Calculated properties

At the PBE0 level, MgAgCl3 (P-31m) shows a theoretical smallest direct gap of 5.430 eV.

According to DD-RSH-CAM+SOC, La3NbO7 (Cmcm) has a theoretical smallest direct gap of 5.504 eV.

According to DFT (r2SCAN), Cu2SnS2Te (Imm2) (remark: doubtful: the gap is so narrow that the bands may be crossed or inverted) has a theoretical smallest direct gap of 0.115 eV.

At the r2SCAN0 level, LiNbRuSi (F-43m) shows a theoretical smallest direct gap of 2.833 eV.

At the hybrid DFT (HSE06) level, CoTeBr (P3m1) (on the lattice of RhTeBr) shows a theoretical smallest direct gap of 1.978 eV.

According to r2SCAN+rVV10, AlNbF8 (Amm2) has a theoretical smallest direct gap of 4.552 eV.

According to DD-RSH-CAM, ordered CdAl0.5In1.5Se4 (R-3m) has a theoretical smallest direct gap of 1.602 eV.

According to HSE06@PBE, Cs3AuGe4 (Pmmn) (+1.2% biaxial strain in the (001) plane) has a theoretical smallest direct gap of 1.415 eV.

According to GLLB-SC, Ge2Bi2Te5 (Cm) (biaxial ε∥ = +1.6%, (100) plane) has a theoretical smallest direct gap of 0.740 eV.

According to hybrid DFT (HSE06), ordered In0.5Ga0.5P (P3m1) (biaxial ε∥ = -3%, (0001) plane) has a theoretical smallest direct gap of 1.586 eV and a hole mass (harmonic mean over directions) of 0.309 m_e. When unstrained In0.5Ga0.5P (alloy, F-43m) is measured, the band gap is 1.9 eV (295 K).

According to DFT (LDA), BNH5Br (Cmc21) (on the lattice of BNH5Cl) has a theoretical smallest direct gap of 5.105 eV.

According to B1WC, Ba3Mg2Cu2Bi4 (P-3m1) has a theoretical smallest direct gap of 0.627 eV.

According to hybrid DFT (HSE06), SrIn2SnO6 (R-3) (biaxial ε∥ = +1%, (0001) plane) has a theoretical smallest direct gap of 3.881 eV, an energy relative to the unstrained cell of 2.744 meV/atom and a mean in-plane stress, positive in tension of 3.007 GPa.

According to DFT (LDA), AlB4N5 (I-4) (uniaxial [001] strain of +1.5%) has a theoretical smallest direct gap of 4.510 eV.

According to B1WC, AlIn5Sb6 (P31m) has a theoretical smallest direct gap of 0.637 eV.

According to r2SCANh, Ge2Bi2S5 (P-3m1) ((0001)-plane biaxial strain: +2.4%, cell clamped out of plane) has a theoretical smallest direct gap of 1.253 eV and a median energy of the optical transitions of 3.368 eV.